Calculated properties

At the r2SCAN meta-GGA level, Ti₆BeGe₂ (space group P6̄2m) shows a density ρ of 5.22 g/cm³.
At the r2SCAN meta-GGA level, TlAg₃O₃ (space group I4₁32) shows a ΔEf of -0.21 eV atom⁻¹.
According to r²SCAN+rVV10, ordered Ga₀.₅Al₀.₅F₂ (space group P4/mbm) has a volume per atom of 12.7 Å3/atom.
At the r²SCAN linear response level, VMoO₃ (space group R3̄) shows a Weiss constant θ from linear-response Jij of -1118 K.
According to r2SCAN meta-GGA, tetragonal KBH₄ has a volume per atom of 12.0 Å3/atom. As measured, it has a volume of 12.01 Å³/atom (diffraction).
According to DFT (PBE), spinel ZnGa₂O₄ has a ΔEf of -1.75 eV atom⁻¹.
At the r2SCAN meta-GGA level, YMg₂NbO₆ (space group R3) shows a volume per atom of 11.6 Å3/atom.
According to r²SCAN+rVV10, AlSeCl₇ (space group P1) has a density ρ of 2.47 g/cm³, an energy above the convex hull of competing phases of -4 meV per atom and an atomisation energy per atom of 2.86 eV atom⁻¹.
According to r2SCAN meta-GGA, VReB₂ (space group Amm2) has a shear modulus of 219.8 GPa and a Young's modulus of elasticity of 543 GPa.
According to r2SCAN meta-GGA, NpAs₂ (space group P4/nmm) has a ΔEf of -0.93 eV atom⁻¹.
According to DFT (PBE), LaFe₃ (space group P6₃/mmc) has a magnetization M of 1.26 Bohr magnetons per atom.
According to r²SCAN+U, FeTi2VO7 (space group Cc) has a ΔEf of -2.71 eV atom⁻¹.
At the r2SCAN meta-GGA level, LaAuSn (space group P63mc) shows a shear modulus of 36 GPa and a Young's modulus of elasticity of 94 GPa.
According to r²SCAN+rVV10 with independent particles and HSE06's gap, where absorption reaches 1 per μm, RbAuBr₄ (space group P2₁/c) (gap: HSE06, wavelength: 589, thickness: 500) (remark: by direct transitions alone, 0.12 eV above the indirect gap) has an optical absorption edge taken at α = 1 μm⁻¹ of 2.55 eV.
At the r²SCAN+U fit to orders, Monte Carlo level, Cr₂O₅ (space group C2/m) (transition: Néel) shows a Néel temperature TN from a fit to the energies of magnetic orderings of 73 K. In the lab, Cr2O5 (phase not stated) shows a Néel temperature of 100 K.
According to r²SCAN+rVV10, tetragonal CsAuBr3 perovskite (space group I4/mmm) has a volume per atom of 33.2 Å3/atom.
At the LAK level, Rb2P3 (space group Fmmm) shows a density ρ of 2.74 g/cm³ and an energy above the convex hull of competing phases of -56 meV per atom.
At the r2SCAN meta-GGA level, Ba₃InO₄Cl (space group P4̄3m) shows a computed band-gap energy of 3.10 eV.
At the r²SCAN+U level, FePO₄ (space group C222₁) shows a density ρ of 2.70 g/cm³. Experiment gives FePO4 (α, trigonal, P3121) a density of 3.02 g/cm³.
At the r2SCAN meta-GGA level, Na₃BO₃ (space group P6₃/m) shows a ΔEf of -2.11 eV atom⁻¹.
At the r²SCAN+rVV10 level, Sb2AsSe2 (space group C2/m) shows a ΔEf of -0.20 eV atom⁻¹.
At the r2SCAN meta-GGA level, Ta₃NiB₄H (space group Pmmm) shows a density ρ of 12.70 g/cm³, an energy above the convex hull of competing phases of 68 meV per atom, an atomisation energy per atom of 6.80 eV atom⁻¹ and a Fermi-level density of states of 0.31 per eV per atom.
According to r²SCAN+rVV10, NaOH·4H₂O (space group Pm) has a ΔEf of -1.14 eV atom⁻¹.
According to r2SCAN meta-GGA, MnTiO₃ (space group R3c) has a ΔEf of -2.79 eV atom⁻¹. In experiments on MnTiO3 (R-3), the formation enthalpy is -1354 kJ/mol (298 K).
At the r2SCAN meta-GGA level, orthorhombic Ag₂CrO₄ shows a magnetization M of 0.00 Bohr magnetons per atom.
At the r²SCAN+U level, Y₂MnFeO₆ (space group P2₁/c) shows a maximum on-site magnetic moment of 3.94 μ_B, a saturation magnetic polarisation Js of 0.00 T and a magnetic energy difference ΔE = E_other − EFM (lowest-energy other order) of -73.2 meV per magnetic atom.
According to DFT (PBE), NaGd₂ScS₅ (space group Cmcm) has a volume per atom of 23.6 Å3/atom.
According to r2SCAN meta-GGA, LuCuSi (space group P6̄m2) has a magnetization M of 0.00 Bohr magnetons per atom.
According to r2SCAN meta-GGA, NiCr₂Se₄ (space group C2/m) has a density ρ of 5.96 g/cm³, an energy above the convex hull of competing phases of 3 meV per atom and an atomisation energy per atom of 3.79 eV atom⁻¹.
According to r²SCAN+rVV10, MgVO3 (space group P-1) has a density ρ of 4.14 g/cm³, an energy above the convex hull of competing phases of 13 meV per atom and an atomisation energy per atom of 5.90 eV atom⁻¹.
According to r²SCAN+rVV10, SrCrF₄ (space group I4/mcm) has a volume per atom of 14.4 Å3/atom. In the lab, it shows a volume of 14.64 Å³/atom (diffraction).
According to r2SCAN meta-GGA, Ni₄BeAlSi₄ (space group P3̄m1) has a volume per atom of 11.9 Å3/atom.